Simulation summary

N3 Ta1 V1 W1 (Amm2), +2.4% uniaxial deformation along [001] by r²SCAN → a-axis length 2.798 angstrom, unit cell dimension b 2.846 angstrom, unit-cell edge length c 15.16 angstrom, mass density 12.60 g cm⁻³, mean nearest-neighbor separation 2.166 angstrom, minimum distance from Ta to its nearest neighbors 2.179 angstrom
Ga4 Se1 Te3 (P3m1), +2% uniaxial deformation along [0001] by r2SCAN+D3(BJ) → a-axis length 3.991 angstrom, unit-cell edge length c 17.07 angstrom, mass density 5.224 g cm⁻³, mean nearest-neighbor separation 2.524 angstrom, minimum distance from Se to its nearest neighbors 2.535 angstrom, longest Se–X distance (X = first-shell neighbor) 2.535 angstrom
Ge4 Mn1 Ta1 (C2/m), +2.4% uniaxial deformation along [010] by GGA-PBEsol → a-axis length 8.817 angstrom, unit cell dimension b 3.397 angstrom, unit-cell edge length c 6.413 angstrom, mass density 9.760 g cm⁻³, mean nearest-neighbor separation 2.638 angstrom, minimum distance from Mn to its nearest neighbors 2.612 angstrom
Co4 Ru1 Si10 (R-3m), +1.5% uniaxial deformation along [0001] by GGA-PBE → a-axis length 3.765 angstrom, unit-cell edge length c 48.88 angstrom, mass density 5.128 g cm⁻³, mean nearest-neighbor separation 2.318 angstrom, minimum distance from Ru to its nearest neighbors 2.459 angstrom, longest Ru–X distance (X = first-shell neighbor) 2.581 angstrom
Hf1 Se4 Ti1 (Cmmm), +1.5% uniaxial deformation along [100] by r²SCAN → a-axis length 8.966 angstrom, unit cell dimension b 8.934 angstrom, unit-cell edge length c 3.685 angstrom, mass density 6.101 g cm⁻³, mean nearest-neighbor separation 2.559 angstrom, minimum distance from Hf to its nearest neighbors 2.592 angstrom
Li2BrCl (P4/mmm) by r²SCAN → a-axis length 3.740 angstrom, unit-cell edge length c 5.271 angstrom, mass density 2.910 g cm⁻³, mean nearest-neighbor separation 2.635 angstrom
C2 Si1 Ti1 (P3m1), (0001)-plane biaxial strain: +2.4% by GGA-PBE → a-axis length 3.274 angstrom, unit-cell edge length c 21.09 angstrom, mass density 3.392 g cm⁻³, mean nearest-neighbor separation 1.956 angstrom, minimum distance from Si to its nearest neighbors 1.895 angstrom, longest Si–X distance (X = first-shell neighbor) 1.984 angstrom
Hf1 O2 Pb1 S1 (Pmm2), at 8 GPa by GGA-PBEsol → a-axis length 4.031 angstrom, unit cell dimension b 4.956 angstrom, unit-cell edge length c 4.031 angstrom, mass density 9.273 g cm⁻³, mean nearest-neighbor separation 2.274 angstrom, minimum distance from O to its nearest neighbors 2.015 angstrom
Bi2O2Se (I4/mmm), -1.5% uniaxial strain along [001] by GGA-PBE → a-axis length 3.935 angstrom, unit-cell edge length c 12.21 angstrom, mass density 9.293 g cm⁻³, mean nearest-neighbor separation 2.532 angstrom, minimum distance from Bi to its nearest neighbors 2.339 angstrom, longest Bi–X distance (X = first-shell neighbor) 2.339 angstrom [observed: unstrained Bi2O2Se (tetragonal layered, I4/mmm): a = 3.88, c = 12.16 Å]
Ca1 Mg1 O8 W2 (I-4) by GGA-PBEsol → a-axis length 5.111 angstrom, unit-cell edge length c 10.87 angstrom, mass density 6.549 g cm⁻³, mean nearest-neighbor separation 1.893 angstrom
Mo1 Te4 W1 (C2/m) by rev-vdW-DF2 → a-axis length 28.82 angstrom, unit cell dimension b 3.536 angstrom, unit-cell edge length c 6.125 angstrom, mass density 8.606 g cm⁻³, mean nearest-neighbor separation 2.733 angstrom, cell angle beta (conventional cell) 102.3 °
anti-Th3P4-type La4Sb3 by GGA-PBE → a-axis length 9.711 angstrom, mass density 6.679 g cm⁻³, mean nearest-neighbor separation 3.232 angstrom, minimum distance from Sb to its nearest neighbors 3.232 angstrom, longest Sb–X distance (X = first-shell neighbor) 3.498 angstrom [observed: a = 9.649 Å (diffraction)]
TaNb5N6 (P-6m2), -1.2% biaxial strain in the (0001) plane by GGA-PBE → a-axis length 2.945 angstrom, unit-cell edge length c 16.83 angstrom, mass density 9.585 g cm⁻³, mean nearest-neighbor separation 2.202 angstrom, minimum distance from Ta to its nearest neighbors 2.202 angstrom, longest Ta–X distance (X = first-shell neighbor) 2.202 angstrom
Co1 Pd2 Pt1 Si4 (Pm), -1% uniaxial deformation along [010] by GGA-PBEsol → a-axis length 5.425 angstrom, unit cell dimension b 3.398 angstrom, unit-cell edge length c 5.983 angstrom, mass density 8.720 g cm⁻³, mean nearest-neighbor separation 2.353 angstrom, minimum distance from Si to its nearest neighbors 2.305 angstrom
Ag1 Al2 Cu5 (R-3m) by GGA-PBEsol → a-axis length 4.165 angstrom, unit-cell edge length c 20.51 angstrom, mass density 7.753 g cm⁻³, mean nearest-neighbor separation 2.489 angstrom
B1 Fe2 Ge1 Y1 (Cmcm) by GGA-PBE → a-axis length 3.884 angstrom, unit cell dimension b 10.51 angstrom, unit-cell edge length c 7.033 angstrom
Ge1 Hf3 Ni3 Si2 (P-62m), at 12 GPa by GGA-PBEsol → a-axis length 6.182 angstrom, unit-cell edge length c 3.739 angstrom, mass density 11.28 g cm⁻³, mean nearest-neighbor separation 2.453 angstrom, average Hf-site bond length (15 nearest neighbors) 2.880 angstrom
15R-silicon carbide by GGA-PBEsol → a-axis length 3.080 angstrom, unit-cell edge length c 37.79 angstrom, mass density 3.216 g cm⁻³, mean nearest-neighbor separation 1.886 angstrom, minimum distance from C to its nearest neighbors 1.885 angstrom, longest C–X distance (X = first-shell neighbor) 1.895 angstrom [observed: a = 3.073 Å (15R), density 3.21 g/cm³ (15R)]
Au4MnO4 (I-42m), +1.5% uniaxial strain along [001] by GGA-PBE → a-axis length 8.304 angstrom, unit-cell edge length c 4.282 angstrom, mass density 10.20 g cm⁻³, mean nearest-neighbor separation 1.983 angstrom, minimum distance from O to its nearest neighbors 1.669 angstrom, longest O–X distance (X = first-shell neighbor) 1.669 angstrom
C2 Ir1 V2 (Cmcm) by GGA-PBE → a-axis length 3.060 angstrom, unit cell dimension b 9.677 angstrom, unit-cell edge length c 13.76 angstrom
La1 O6 Y3 (R3), (0001)-plane biaxial strain: -0.5% by GGA-PBEsol → a-axis length 5.828 angstrom, unit-cell edge length c 15.10 angstrom, mass density 5.624 g cm⁻³, mean nearest-neighbor separation 2.232 angstrom, minimum distance from O to its nearest neighbors 2.211 angstrom, longest O–X distance (X = first-shell neighbor) 2.536 angstrom
Al1 Ga1 In2 P4 (P-4m2) by r²SCAN → a-axis length 4.008 angstrom, unit-cell edge length c 11.40 angstrom, mass density 4.083 g cm⁻³, mean nearest-neighbor separation 2.424 angstrom, minimum distance from P to its nearest neighbors 2.386 angstrom, longest P–X distance (X = first-shell neighbor) 2.535 angstrom
Co20Zn3C6 (Fm-3m) by GGA-PBE → a-axis length 10.36 angstrom
Pt3 Si4 Ti1 (Pm), at 1.5 GPa by GGA-PBE → a-axis length 5.573 angstrom, unit cell dimension b 3.558 angstrom, unit-cell edge length c 6.200 angstrom, mass density 10.07 g cm⁻³, mean nearest-neighbor separation 2.459 angstrom, minimum distance from Pt to its nearest neighbors 2.416 angstrom
NaAgCl2 (P4/mmm), +2.4% biaxial strain in the (110) plane by GGA-PBEsol → a-axis length 3.904 angstrom, unit-cell edge length c 5.619 angstrom, mass density 3.915 g cm⁻³, mean nearest-neighbor separation 2.702 angstrom, minimum distance from Na to its nearest neighbors 2.702 angstrom, longest Na–X distance (X = first-shell neighbor) 2.818 angstrom
Mo3 Re1 S8 (Imm2), (001)-plane biaxial strain: +1% by PBE+D3(BJ) → a-axis length 3.165 angstrom, unit cell dimension b 24.34 angstrom, unit-cell edge length c 5.437 angstrom, mass density 5.793 g cm⁻³, mean nearest-neighbor separation 2.393 angstrom, minimum distance from Re to its nearest neighbors 2.370 angstrom
P1 Pb1 Te3, freestanding sheet by GGA-PBEsol → a-axis length 7.322 angstrom, mean nearest-neighbor separation 2.581 angstrom, z_max − z_min of the atomic positions 3.654 angstrom
O2 Sn1 Zn1 (Pmm2), at 4 GPa by PBE+D3(BJ) → a-axis length 5.464 angstrom, unit cell dimension b 5.484 angstrom, unit-cell edge length c 7.790 angstrom, mass density 6.149 g cm⁻³, mean nearest-neighbor separation 2.061 angstrom, minimum distance from Sn to its nearest neighbors 2.206 angstrom
Li4AlTaO6 (Amm2), -1.5% biaxial strain in the (100) plane by GGA-PBEsol → a-axis length 3.998 angstrom, unit cell dimension b 10.17 angstrom, unit-cell edge length c 6.084 angstrom, mass density 4.451 g cm⁻³, mean nearest-neighbor separation 1.864 angstrom, minimum distance from Li to its nearest neighbors 1.891 angstrom
Al1 Ga1 Hf1 Mo1 O8 (Cm), (010)-plane biaxial strain: +2.4% by r²SCAN → a-axis length 12.77 angstrom, unit cell dimension b 3.749 angstrom, unit-cell edge length c 6.648 angstrom, mass density 5.462 g cm⁻³, mean nearest-neighbor separation 1.858 angstrom, minimum distance from Mo to its nearest neighbors 1.764 angstrom
Mo1 Nb1 Si8 Ti2 Zr4 (Cm), -0.8% uniaxial deformation along [010] by GGA-PBE → a-axis length 10.34 angstrom, unit cell dimension b 7.418 angstrom, unit-cell edge length c 8.517 angstrom, mass density 5.572 g cm⁻³, mean nearest-neighbor separation 2.535 angstrom, minimum distance from Mo to its nearest neighbors 2.649 angstrom
Mo1 O6 W1 (Pmm2), +1.5% uniaxial deformation along [100] by GGA-PBE → a-axis length 3.836 angstrom, unit cell dimension b 7.497 angstrom, unit-cell edge length c 4.038 angstrom, mass density 5.374 g cm⁻³, mean nearest-neighbor separation 1.821 angstrom, minimum distance from W to its nearest neighbors 1.749 angstrom